HfIn2Sn [I-4m2] by GGA-PBEsol -> elastic Debye temperature 221.8 K
AuIn2SnBi [P3m1] by HISS -> density of states within about 0.2 eV of the Fermi level 0.400 states/eV per atom
RbYSnBr6 [P312] by HSE03 -> theoretical band gap 4.1 eV
MgPd2Ga [P4/mmm] by SevenNet-0 (machine-learned potential) -> shear modulus (Hill average) 24.11 GPa, Young's modulus (Hill average) 67.93 GPa, elastic constant C11 138.8 GPa, elastic constant C12 115.9 GPa, elastic constant C13 118.0 GPa, elastic constant C33 137.0 GPa
Sb4Te4SeS [P2/m] by rVV10 (remark: without LO-TO splitting) -> highest zone-center phonon 171 cm-1
B19 TiAu [Pmma], +1.5% (001) biaxial strain by r²SCAN -> lowest optical phonon at the zone centre (negative if imaginary) 69.45 cm⁻¹
Rb2NaZrOF5 [I4mm] by HSE -> theoretical band gap 6.9 eV
Cs2LiInCl6 [Fm-3m], pressurized to 1 GPa by PET-MAD-S 1.6 (machine-learned potential) -> volume 27 Å³/atom [observed: Cs2LiInCl6 (R-3m) at ambient pressure: volume = 28.02 Å³/atom (diffraction)]
Ba3CaTe4 [Cmmm], +2% (001) biaxial strain by r²SCAN -> lattice constant a 9.964 Å, lattice constant b 14.08 Å, lattice constant c 4.814 Å, density 4.732 g/cm³, mean distance to the nearest neighbour 3.423 Å, shortest distance from Ca to its first shell of neighbours 3.345 Å
NaAg2BiBrCl5 [P1] by PET-OMat-S (machine-learned potential) -> formation energy -1.1 eV/atom
LiIrS2 [P-3m1] by r²SCAN -> formation energy -0.9 eV/atom
Cs2Sb2OTe3 [P1] by MS0 -> formation energy -0.8 eV/atom
B3As2Sb [I-4m2], +2% (001) biaxial strain by HSE -> theoretical band gap 1.2 eV
Ca2Cu2Sn [Cmmm], on the lattice of Y2Cu2Sn by HISS -> theoretical band gap 0.0 eV
Mg2Cd3S5 [R-3m], -2% (10-10) biaxial strain by r2SCAN+rVV10 -> theoretical band gap 1.5 eV
Al8P4As3Sb [P3m1], uniaxial [11-20] strain of -1.5% by HSE -> theoretical smallest direct gap 1.109 eV, energy relative to the unstrained cell 1.975 meV/atom, uniaxial stress, positive in tension -1.877 GPa
PtF3 [R-3c] by AM05 -> volume 14 Å³/atom
Cd3HgSeTe3 [R3m] by r²SCAN -> hole mass (harmonic mean over directions) 0.131 m_e
SrMoF6 [I4/m], -1% uniaxial strain along [110] by r²SCAN (remark: doubtful: two programs disagree under PBEsol) -> uniaxial stress, positive in tension -0.243 GPa
TiPd2 [I4/mmm], uniaxial [001] strain of -1% by PET-MAD-S 1.6 (machine-learned potential) -> energy relative to the unstrained cell 0.717 meV/atom, uniaxial stress, positive in tension -1.503 GPa
Fe2Ni2Ga [R-3m] by GGA-PBEsol -> bulk modulus 192 GPa
MgHfRuAu [F-43m] by BEEF-vdW -> lowest optical phonon at the zone centre (negative if imaginary) 114.8 cm⁻¹
YAu2Si2 [I4/mmm] by GGA-PBEsol -> volume 18 Å³/atom
ScPt2Zn3 [P6/mmm] by GGA-PBEsol -> elastic constant C33 292.9 GPa, elastic constant C44 52.81 GPa, Drude plasma energy (mean over directions) 6.162 eV, Drude plasma energy (in the basal plane) 5.017 eV, Drude plasma energy (along c) 7.973 eV, resistivity times mean free path, ρλ (mean over directions) 9.530 10⁻¹⁶ Ω m²